formula; symmetry; case; theory; remark; result; measured
YScAl4N6; Cm; on the lattice of YScGa4N6; DFT-PBEsol; -; me* 0.86 mₑ; -
PtSi4Ti3; Pm, #6; +1.5% biaxial strain in the (010) plane, other dimensions held; PET-OMAD-S (machine-learned potential); -; "energy relative to the unstrained structure 6.573 meV/atom; avg. in-plane stress (+ = tension) 4.622 GPa"; -
Ge2SbTa; P3m1, #156; -; r2SCAN+D3(BJ); -; "theoretical density 7.640 g/cm3; average distance from each atom to its closest neighbor 2.658 Å; cell length a 4.053 Å; lattice parameter c 20.53 Å; average distance from the Ta site to the atoms in its nearest-neighbour shell 2.728 Å"; -
Sn3SSe5; R3; +1.5% biaxial strain in the (0001) plane; PBE+D3(BJ); -; average volume per atom 25.4 Å³/atom; -
TaSeS; P-6m2; -; rev-vdW-DF2; doubtful; DOS within ~0.4 eV of EF 0.631 states/eV per atom; -
BaHf2O6Sr; P4/mmm, #123; +1% biaxial strain in the (001) plane; HSE06@PBE; -; calculated minimum direct band gap 5.612 eV; -
AlC2Ta3; P6_3/mmc, #194; -; MACE-MPA-0 (machine-learned potential); -; average volume per atom 13.1 Å³/atom; volume 13.18 Å³/atom (293 K, diffraction)
NbWSe3Te; P3m1; -; rev-vdW-DF2; -; ΔEf -0.58 eV per atom; -
In4Al2NSb5; P3m1; -; SevenNet-0 (machine-learned potential); without LO-TO splitting; top zone-centre optical mode 514 cm^-1; -
C3Ta2Ti; P-3m1, #164; on the lattice of Hf2TiC3; DFT-PBE; -; "DOS within ~0.2 eV of EF 0.345 states/eV per atom; direction-averaged Drude plasma frequency 6.115 eV; ωp (basal plane) 6.084 eV; Drude ħω_p (c-axis component) 6.179 eV; directionally averaged resistivity–mean free path product 9.442 10⁻¹⁶ Ω m²; ρ0λ within the basal plane 9.490 10⁻¹⁶ Ω m²"; -
O6Sr2TiZr; I4/m, #87; at 8 GPa; DFT-PBE; -; average volume per atom 12.6 Å³/atom; -
NiPdPt2Si4; Pm, #6; at 12 GPa; DFT (LDA); -; average volume per atom 13.1 Å³/atom; -
stishovite (SiO2); P42/mnm; -; DFT-PBE; -; "Voigt–Reuss–Hill shear modulus 201.7 GPa; E_Hill 484.5 GPa; stiffness matrix element C11 391.7 GPa; stiffness matrix element C12 164.4 GPa; stiffness matrix element C13 176.4 GPa"; shear modulus 220 GPa (ultrasonic sound velocities), Young's modulus 536.2 GPa (single crystal, Hill average of measured single-crystal constants), C11 466 GPa (stishovite, Brillouin scattering), C12 211 GPa (stishovite (rutile structure), 298 K), C13 203 GPa (stishovite (rutile structure), 298 K)
HgZnTe2; P63mc; -; DFT-r2SCAN; -; "theoretical density 6.782 g/cm3; average distance from each atom to its closest neighbor 2.698 Å; cell length a 4.475 Å; lattice parameter c 14.72 Å; average distance from the Te site to its 4 nearest neighbors 2.750 Å"; -
In3Al3As2Sb4; P3m1; -; DFT-r2SCAN; -; "cell length a 4.399 Å; lattice parameter c 21.50 Å; theoretical density 4.896 g/cm3; average distance from each atom to its closest neighbor 2.620 Å"; -
SnGeSi2O8; Imm2; -1% biaxial strain in the (001) plane; SevenNet-l3i5 (machine-learned potential); -; average volume per atom 9.4 Å³/atom; -
CdCl2; -; sheet; DFT-PBE; doubtful; directionally averaged hole effective mass (harmonic mean) 1.264 mₑ; -
GeSe (germanium selenide); -; free-standing 2D crystal, +1% biaxial strain in its plane; DFT-PBE; without LO-TO splitting; top zone-centre optical mode 232 cm^-1; -
AgNaTe; P4/nmm, #129; -; DFT-r2SCAN; -; average volume per atom 25.6 Å³/atom; -
AlCu; P-6m2, #187; +1.6% biaxial strain in the (0001) plane; SevenNet-l3i5 (machine-learned potential); -; average volume per atom 13.7 Å³/atom; unstrained AlCu (C2/m): volume 14.03 Å³/atom (diffraction)
NbO8Ti3; C2/m, #12; +1.2% biaxial strain in the (100) plane; BLYP; doubtful: the average over energy may be far from the value at the Fermi level itself, and can even change the other way; DOS within ~0.4 eV of EF 0.370 states/eV per atom; -
BaO (barium oxide); Fm-3m, #225; on the lattice of SrO; DFT-PBEsol; doubtful; "average high-frequency dielectric constant 4.614; direction-averaged n(0) 2.148"; "unstrained BaO (rock-salt, Fm-3m): refractive index 1.98 (at 589 nm); unstrained BaO (rocksalt, Fm-3m): electronic permittivity 3.83"
α-boron oxide; P3_121, #152; -; DFT-PBEsol; doubtful; directionally averaged hole effective mass (harmonic mean) 3.319 mₑ; -
zinc-blende indium antimonide; -; -; DFT-PBE; -; compression modulus 37 GPa; bulk modulus 46.9 GPa (298 K, from single-crystal elastic constants)
NbO4V; Cmmm, #65; -0.5% biaxial strain in the (001) plane; DFT-PBEsol; -; average volume per atom 10.7 Å³/atom; -
AgLaTa2O7; P4/mmm; -; DFT-PBEsol; -; me* 0.59 mₑ; -
ordered MoS0.5Se1.5; P-3m1, #164; P-3m1 order with 5% unlike pairs; DFT-PBE; doubtful: it includes the strain energy of another functional's geometry; energy relative to the P-6m2 ordering -1.722 meV/atom; -
AlGa2InSb4; R3m, #160; -1.5% uniaxial strain along [0001]; DFT-r2SCAN; -; average lateral strain 0.318 %; -
Nb4IrCu3; P4/mmm; on the lattice of Zr4IrCu3; DFT-PBEsol; -; DOS within ~0.2 eV of EF 1.138 states/eV per atom; -
CoSi4Ti2Zr; Pmm2, #25; -; DFT-PBE; -; DOS within ~0.2 eV of EF 0.550 states/eV per atom; -
O6SSeSr2; Pm, #6; -; DFT-PBEsol; -; calculated minimum direct band gap 3.732 eV; -
ordered Cd0.25Zn0.75S; P3m1, #156; +1% biaxial strain in the (0001) plane; DFT-PBEsol; -; me* 0.15 mₑ; -